DFT results

[DFT-PBEsol] TiPdGe in #189, -1% biaxial strain in the (0001) plane: volume per atom = 15 Å³/atom; vs experiment: unstrained TiPdGe (P-62m): volume 15.52 Å³/atom (293 K, diffraction)
[MACE-MPA-0 (machine-learned potential)] ordered SnSe₁.₅Te₀.₅ in #156 (remark: doubtful: it includes the strain energy of another functional's geometry): formation enthalpy = -0.1 eV atom⁻¹
[DFT (LDA)] chalcopyrite CuGaSe2 in I-42d, -1.5% biaxial strain in the (001) plane (remark: doubtful: the gap is so narrow that the bands may be inverted): electron band mass = 0.03 m_0
[PBE+D3(BJ)] AlB₃Sb₄ in #25, at 1 GPa: mass per unit volume = 5.386 g/cm3, nearest-neighbor distance averaged over all atoms = 2.230 Å, avg. 1NN shell distance (Sb site) = 2.229 Å
[PBE+U] Ba₂NiCo₂O₆ in #166: unit-cell edge length a = 5.871 Å, c-axis length = 16.43 Å
[DFT (r2SCAN)] half-Heusler TaFeSb: theoretical direct gap E_g,dir = 1.700 eV
[DFT-PBEsol] Y₂ScAlN₄ in #160, +1.5% shear strain between [1-100] and [11-20]: nearest-neighbor distance averaged over all atoms = 2.255 Å, shortest Al–neighbor distance in the first coordination shell = 2.151 Å, maximum first-shell Al–neighbour separation r_max = 2.216 Å
[SevenNet-l3i5 (machine-learned potential)] ThPdSn in #216: longitudinal acoustic velocity (polycrystalline average) = 3.604 km s⁻¹, speed of sound (shear waves, polycrystal) = 1.645 km s⁻¹, θ_D from the mean sound velocity = 185.8 K; vs experiment: ThPdSn (P63mc): Debye temperature 200 K (calorimetric, T^3 term of the relaxation heat capacity below 10 K)
[DFT (r2SCAN)] CsCuCl₃ in #194: total magnetic moment per atom = 0.2 μB per atom
[PET-OMat-S (machine-learned potential)] RuAsI in #187 (remark: doubtful: it includes the strain energy of another functional's geometry): formation enthalpy = 0.3 eV atom⁻¹
[DFT-PBE] LaInScAlO₆ in #82: m_h* (harmonic average over directions) = 1.201 m_0
[DFT-PBE] CdIn₂Se₂Te₂ in #5, +3% uniaxial strain along [100]: volume per atom = 34 Å³/atom
[DFT-PBEsol] CoPd in R-3m, +2% uniaxial strain along [0001]: volume per atom = 13 Å³/atom
[DFT-PBE] L10 MnIr in #123: volume per atom = 13 Å³/atom; vs experiment: volume 13.53 Å³/atom (diffraction)
[DFT (LDA)] MgCr₄S₈ in #160, +4.5% uniaxial strain along [11-20]: density of electronic states g(E) within roughly 0.4 eV on either side of the Fermi level = 0.423 states/eV per atom, spin polarisation near the Fermi level = 87.54 %, maximum local spin moment = 3.054 μB
[DFT (LDA)] Sr₂HfRuO₆ in #124: formation enthalpy = -3.0 eV atom⁻¹